Calculated properties

compound; symmetry; case; functional; remark; result; measured
Ti3Rh2NiGaAl2; Amm2; -; DFT-PBEsol; -; bulk modulus 170 GPa; -
Ag7Cu3; P4mm; (110) surface, 4.0 Å film; r²SCAN+SOC; -; density of states within about 0.2 eV of the Fermi level 0.314 states/eV per atom; -
CsRh2As2; I4/mmm; -; TM; doubtful: it includes the strain energy of another functional's geometry; formation energy -0.62 eV/atom; -
TaIrNiZn; I-4m2; copper incorporated on the iridium sublattice (Cu_Ir), sublattice concentration 1/8; MACE-MPA-0 (machine-learned potential); -; substitution energy 1.59 eV; -
RbKMg2H6; P4/mmm; neutral hydrogen monovacancy (V_H) (site 2 of 3), 40-site supercell; rSCAN; -; "net spin moment of the cell 1 μB; largest spin moment on one atom 0.035 μB"; -
Hf2SnSe6; -; neutral antisite selenium on the tin sublattice (Se_Sn) in a sheet, 36-site supercell; hybrid DFT (HSE06); -; ionization potential 6.51 eV; -
Mg2WMoO6; R3; -; optB88-vdW+U; -; "density of states within about 0.4 eV of the Fermi level 0.347 states/eV per atom; spin polarisation near the Fermi level -77.79 %; largest spin moment on one atom 2.491 μB"; -
boron monoselenide (BSe); Fmm2; free-standing 2D crystal, 3-layer; rVV10; doubtful; electron effective mass 0.33 m_e; -
ordered Cd0.25Zn0.75Se; Cm; -; N12-SX; -; "calculated widest gap near the Fermi level 2.127 eV; calculated gap between filled and empty levels 2.127 eV"; Cd0.25Zn0.75Se (alloy, F-43m): band gap 2.46 eV (film, 15 K, photoluminescence)
Sn2Ge4SeTe5; Pm; neutral antisite tin on the germanium sublattice (Sn_Ge) (next to 1 Se and 5 Te), 24-atom supercell, elemental reference states; DFT (LDA); doubtful: it includes the strain energy of another functional's geometry; formation energy -0.42 eV; -
orthorhombic silicon diphosphide; Pnma; free-standing 2D crystal, 3-layer; MACE-MPA-0+D3(BJ) (machine-learned potential); -; cleavage energy 0.58 J/m2; -
Y2IrSi2; C2/m; -; r²SCAN+rVV10; -; density of states within about 0.4 eV of the Fermi level 0.554 states/eV per atom; -
CdPbHg6Se8; Pm; -; hybrid DFT (HSE06); doubtful: it includes the strain energy of another functional's geometry; energy of mixing from CdHg3Se4 and PbHg3Se4 in the Pmn21 structure 3.202 meV/atom; -
mitrofanovite Pt3Te4; -; -; DFT (r2SCAN); -; volume 24.5 Å³/atom; volume 23.21 Å³/atom (diffraction)
Sb2SSeTe; Cm; -; rVV10; -; calculated band gap 0.00 eV; -
Y3Rh2NiIn3; P-62m; -; DFT (r2SCAN); -; volume 20.6 Å³/atom; -